First-principles data

With transition-state theory on HSE06-D3(BJ)//r²SCAN+rVV10, we obtain for the reaction N-H* + Hf(NMe2)4 → N-Hf(NMe2)3* + HNMe2 (Hf(NMe2)4 = tetrakis(dimethylamido)hafnium) on amorphous Si3N4 with 4.3 NH2 and 4.3 NH per nm² (1.16 nm² cell, gas at 10 Pa) (remark: r2SCAN+rVV10 missed its lab check on sticking probabilities; crowded by its periodic images; its edge-sharing tetrahedra may be unusually reactive; one patch of a glass that a learned potential made; the slab has a lower form) a log10 of the reaction probability at 250 °C of -2.0.
Calculations on a free neutral Br atom (lowest spin-unrestricted state found) with scalar-relativistic r²SCAN yield a net number of unpaired spins of 1 and a highest occupied orbital energy of -7.75 eV.
With ωB97M-V/SMD//B3LYP-D4, we obtain for the Si–Si bond-breaking reaction in H2O solution between the HF2⁻ anion and an edge SiHF-Si unit of the H-saturated Si10 cage representing a silicon (100) facet (3 additional explicit water molecules, 1 M etchant, associative mechanism) (remark: this method missed its lab check) a Gibbs energy change ΔG for forming the prereaction complex from the separated reactants at 25 °C of 16.3 kJ/mol, a free energy of the adduct intermediate relative to the isolated reactants at 25 °C of 8.8 kJ/mol, a Gibbs energy of the second transition state relative to the separated reactants (Si-F forms, Si-Si breaks and 2 H transfers, 25 °C) of 60.1 kJ/mol and a Gibbs free energy of the product complex relative to the separated reactants at 25 °C of -98.5 kJ/mol.
With HSE06 (partly with r²SCAN force constants) + T-matrix, we obtain for W on Si's site in 4H-SiC (P63mc) (4H polytype, quasi-cubic (k) Si site, neutral, 2 unpaired electrons) (remark: not checked against measurements; leaves out scattering by the defect's spin or reorientation; from a small supercell, whose images affect the defect strongly) a phonon frequency at the scattering resonance of 2.6 THz.
Calculations on LaOs4Sb12 (Im-3) with r²SCAN yield a cell length a of 9.367 angstrom. As measured, it has a = 9.308 Å.
Calculations on the gas-phase reaction HfCpCl3 + Si(NH2)4 → Hf(NHSi(NH2)3)CpCl2 + HCl (second reactant: a molecular model of an amino group; surface modeled: silicon nitride) with PW6B95-D3(BJ)//ωB97X-D3(BJ) (remark: not checked against measurements; the saddle lies below the separated products; another of the model's groups binds in the highest saddle, which may lie too low) yield a ΔH‡ (298 K, singlet path, vs. separated reactants) of -6.3 kJ/mol.
Calculations on the reaction CC(O)CC(C)O* → CC(O)CCO* + C* on Mo(321) with r²SCAN+rVV10//rev-vdW-DF2 (remark: the same calculation in rev-vdW-DF2 missed its lab check) yield an activation barrier relative to the adsorbed reactant of 1.21 eV.
Calculations on initially bare bixbyite In2O3(111), after adsorbing 0.6 HCl per nm² (1.78 nm² cell) with r²SCAN+rVV10 (remark: from a provisional projection) yield a pre-modification mean ICOHP of the back bonds to O that survive, at surface In that becomes bonded to 1 added Cl of -3.83 eV and a ⟨ICOHP⟩ of intact In–O backbonds, after modification, surface In with 1 added Cl of -3.52 eV.
With HSE06 on r²SCAN geometries, we obtain for an O atom (of a hydroxyl; neighbours Zn at 2.00 Å (which has 4 O), In at 2.17 Å (6 O), In at 2.24 Å (6 O); H at 1.020 Å; 1.02 Å from the defect) at interstitial H (charge +1; as a hydroxyl; nearest metals Zn at 2.3 Å, Zn at 2.4 Å, In at 2.4 Å, Zn at 2.4 Å and In at 2.8 Å) in amorphous In-Zn-O with In:Zn = 1:2 (remark: such values missed their lab check; a learned potential made the glass; the sign means little, as η is near 1) a C_Q (e²qQ/h) of ¹⁷O of -3.19 MHz and an asymmetry ηQ of the quadrupole coupling tensor of 0.92.
With optB88-vdW//rev-vdW-DF2, we obtain for the surface reaction RhCl(PF3)2(ads) + Zn(ads) → Rh(PF3)2(ads) + ZnCl(ads) on Rh(111) (remark: the same calculation in rev-vdW-DF2 missed its lab check; the saddle is only one stage's, and another may be higher; DFT didn't follow the whole path; the top lies below the separated reactants or products) a barrier height from the separately adsorbed reactants of 0.03 eV.
With r²SCAN+rVV10, we obtain for pseudomorphic W on bare WC(0001), ending in W an ε_min relative to the film's own bcc (110) (tensile > 0) of -8.0 %, a most tensile principal misfit strain, measured from its own bcc (110) (compression negative) of 12.6 % and an ε∥ relative to fcc (111) at the same atomic volume (+ tensile, − compressive) of 3.2 %.
Calculations on a Zn atom (bonded to 5 O at 1.97 to 2.50 Å) in amorphous InGaZnO_x (In/Ga/Zn molar ratio 4/2/3) (defect-free, melt-quenched sample 6) with r²SCAN (remark: such values missed their lab check; a learned potential made the glass) yield a C_Q (e²qQ/h) of ⁶⁷Zn of 31.2 MHz and an asymmetry ηQ of the quadrupole coupling tensor of 0.44.
Calculations on the gas-phase reaction SiEt4 + H2O → SiEt3(OH) + C2H6 with PBE0-D3(BJ) yield an absolute value of the TS imaginary frequency of 891 1/cm, an internuclear distance of the partially broken O-H bond in the activated complex of 1.089 angstrom, an internuclear distance of the partially broken Si-C bond in the activated complex of 2.282 angstrom, an internuclear distance of the partially formed C-H bond in the activated complex of 1.514 angstrom and an internuclear distance of the partially formed Si-O bond in the activated complex of 1.965 angstrom.
With r²SCAN, we obtain for the Ta_Mo–O_S complex in 2H-MoS2 (P63/mmc) (2H polytype, at the measured lattice, charge -1, Cs symmetry, local vibrational mode: the 2nd highest of 3) (remark: may lie within the host's longitudinal optical band) a harmonic vibrational frequency of 495 1/cm.
With RPBE + defect scattering theory, we obtain for PtSi (Pnma) (remark: not checked against measurements; the crystal distorts easily, so it may depend on the cell) an off-stoichiometry residual resistivity coefficient per at.% Pt excess, for Pt-rich material with V_Si vacancies at low defect concentration of 35.2 uOhm cm and an off-stoichiometry residual resistivity coefficient per at.% Si excess, for Si-rich material with V_Pt vacancies at low defect concentration of 73.2 uOhm cm.
Calculations on a Si dangling bond (backed by two Si and one Ge, a centre of the Pb family) near the interface of SiO2 on Si0.75Ge0.25(001) coherently strained to Si (0.9 Å into the Si0.75Ge0.25 from interface 1, total charge 0, reaction: Si• + HF → Si-F + H) with r²SCAN+rVV10 + transition-state theory with a kT/h prefactor (remark: one path at one site in one model; the released atom ends up bonded, not free; not checked against measurements) yield a log10(kf/s⁻¹) with zero-point energy correction at 125 °C of -3.0 and a log10(kf/s⁻¹) with zero-point energy correction at 400 °C of 3.7.